| compound | space group | system | theory | remark | result | measured |
|---|---|---|---|---|---|---|
| FeRhNi2 | F-43m | - | MACE-MPA-0 (machine-learned potential) | - | lowest optical phonon at the zone centre (negative if imaginary) 156.2 cm⁻¹ | - |
| ZrTi2SnO8 | Imm2 | - | SevenNet-0 (machine-learned potential) | - | formation energy -2.76 eV per atom | - |
| MnCrS2Br2 | - | 2D sheet | PBEsol | - | work function 5.24 eV | - |
| In2S3 | R-3m | - | PET-OMat-S+D3(BJ) (machine-learned potential) | without LO-TO splitting | highest zone-center phonon 292 cm⁻¹ | In2S3 (beta, I41/amd): highest zone-centre phonon 368 cm⁻¹ (300 K, Raman) |
| Sn2PbSiO8 | I-4m2 | - | MACE-MPA-0 (machine-learned potential) | - | formation energy -1.63 eV per atom | - |
| ZrNb7N8 | C2/m | - | PBE | - | shortest distance from N to its first shell of neighbours 2.178 Å; longest distance from N to its first shell of neighbours 2.351 Å | - |
| 2H-tungsten diselenide | P63/mmc | - | GFN1-xTB (tight binding) | - | electron effective mass 0.56 electron masses | - |
| anatase hafnium oxide | - | - | GW (G0W0 from PBE) | - | theoretical smallest direct gap 6.555 eV | HfO2 (monoclinic, P21/c): smallest direct gap 5.61 eV (powder, 300 K, diffuse reflectance) |
| RhCo2 | C2/m | uniaxially strained by -2% along [010] | PET-OMat-S (machine-learned potential) | - | volume 11.8 Å³ per atom | - |
| Si3C2Ge | I-4m2 | - | PET-MAD-S 1.6 (machine-learned potential) | without LO-TO splitting | highest zone-center phonon 768 cm⁻¹ | - |
| Pt3Zn3Sn2 | Pmm2 | -2% biaxial strain in the (010) plane | PBEsol | - | volume 16.6 Å³ per atom | - |
| Ag3SbTe4 | Pm-3m | - | PBEsol | - | formation energy 0.08 eV per atom | - |
| SnGe9Si6 | P3m1 | -1.2% equibiaxial strain in (0001) | CHGNet 0.3.0 (machine-learned potential) | - | volume 22.9 Å³ per atom | - |
| InBAsP | Pmm2 | - | PBE | - | lowest optical phonon at the zone centre (negative if imaginary) 70.31 cm⁻¹ | - |
| MnFeNi6 | P4/mmm | - | LDA | - | spin polarisation near the Fermi level -11.20 %; largest spin moment on one atom 2.939 μB | - |
| trimolybdenum silicide (Mo3Si) | Fm-3m | - | PBE | - | formation energy -0.06 eV per atom | Mo3Si (Pm-3n): formation enthalpy -27.82 kcal/mol, or -0.3016 eV/atom (298 K) |
| CoNiSi4 | R-3m | +1% [1-100] uniaxial strain, lateral dimensions fixed | optB88-vdW | - | density of states within about 0.4 eV of the Fermi level 0.214 states/eV per atom | - |
| NaGdTi2O6 | I-42m | - | HSE06 | - | theoretical band gap 3.72 eV | - |
| cadmium bromide (CdBr2) | - | 2D sheet | PBEsol | - | mean distance to the nearest neighbour 2.767 Å; height between the outermost atoms 3.114 Å; lattice constant a 3.962 Å; mean distance from the Br site to its 3 nearest neighbours 2.767 Å | - |
| GdPt4In | F-43m | +1.5% equibiaxial strain in (001) | PBEsol | - | density 16.02 g/cm³; mean distance to the nearest neighbour 2.803 Å; shortest distance from Gd to its first shell of neighbours 3.101 Å; longest distance from Gd to its first shell of neighbours 3.285 Å; strain normal to the (001) plane -1.790 % | - |
| indium monoselenide (InSe) | - | 2D sheet, +0.75% in-plane biaxial strain | PBE | - | electron effective mass 0.18 electron masses | - |
| AuCu3-type lanthanum tristannide | - | uniaxially strained by +2.25% along [001] | r2SCAN | doubtful | density of states within about 0.2 eV of the Fermi level 0.570 states/eV per atom; mean Fermi velocity 6.442 10⁵ m/s | - |
| Hg3Cd3STe5 | Pmmm | - | r2SCAN | - | volume 26.9 Å³ per atom | - |
| rock-salt zirconium nitride | - | uniaxially strained by -2.4% along [001] | PBE | without LO-TO splitting | highest zone-center phonon 540 cm⁻¹ | - |
| Cd5ZnSe6 | P-3m1 | - | PBEsol | - | volume 21.5 Å³ per atom | - |
| CuIn | R-3m | - | PBE | - | formation energy 0.24 eV per atom | - |
| AlB2-type yttrium diboride | - | - | PBEsol | - | volume 11.8 Å³ per atom | volume 11.98 Å³/atom (diffraction) |
| rock-salt sodium bromide | Fm-3m | -1.5% equibiaxial strain in (111) | PBE | - | static dielectric constant 6.7 | unstrained NaBr (Fm-3m): static permittivity 6.4 |
| VTaO4 | I41md | +1% equibiaxial strain in (001) | PET-OMat-S (machine-learned potential) | - | volume 11.7 Å³ per atom | - |
| WMoO6 | P21/m | (001)-plane biaxial strain: +3%, cell clamped out of plane | LDA | - | energy relative to the unstrained cell 34.59 meV/atom; mean in-plane stress, positive in tension 12.88 GPa | - |
| Co2FeCd | Fm-3m | - | r2SCAN | - | density of states within about 0.2 eV of the Fermi level 0.967 states/eV per atom; mean Fermi velocity 3.115 10⁵ m/s; spin polarisation near the Fermi level -69.63 %; largest spin moment on one atom 3.013 μB | - |
| InPS4 | I-4 | - | r2SCAN | - | shear modulus (Hill average) 13.17 GPa; Young's modulus (Hill average) 32.96 GPa; elastic constant C11 38.11 GPa; elastic constant C12 5.16 GPa; elastic constant C13 20.65 GPa | C11 43.8 GPa (Brillouin scattering), C12 9.02 GPa (Brillouin scattering), C13 26.6 GPa (Brillouin scattering) |